Computed values

- tetragonal ordered Cs₀.₇₅Rb₀.₂₅CaAs₀.₅Sb₀.₅ [I4mm, no. 107]: LDA E_form -0.91 eV atom⁻¹
- wurtzite InP, under uniaxial strain of -2.4% in the [112̄0] direction: HSE06 mean lateral strain ε_lat 0.630 %
- orthorhombic S [C222₁, no. 20]: r²SCAN+D3(BJ) volume per atom 24.8 Å³/atom [observed: S (Fddd): volume 25.76 Å³/atom (298 K, diffraction)]
- tetragonal Ti₃Mo [P4/nmm, no. 129]: HSE06 volume per atom 16.7 Å³/atom
- V2NbSi2 [P4/mbm]: PBEsol volume per atom 13.8 Å³/atom
- rhombohedral Ca₂Rh₃As [R3̄m, no. 166]: PBEsol+DMFT highest long-lived on-site d-electron moment in the paramagnetic (PM) phase 0.058 μ_B, largest instantaneous d-shell moment m_inst 1.089 μ_B, mass enhancement m*/m 1.120
- rhombohedral Pb₃CdSe₂Te₂ [R3m, no. 160], in the Hg₃CdSe₂Te₂ lattice: HSE06 calculated band gap 0.44 eV
- cubic LaYInAl [F4̄3m, no. 216]: HSE06 (remark: without LO-TO splitting) highest phonon wavenumber at q = 0 (without LO–TO splitting) 212 cm⁻¹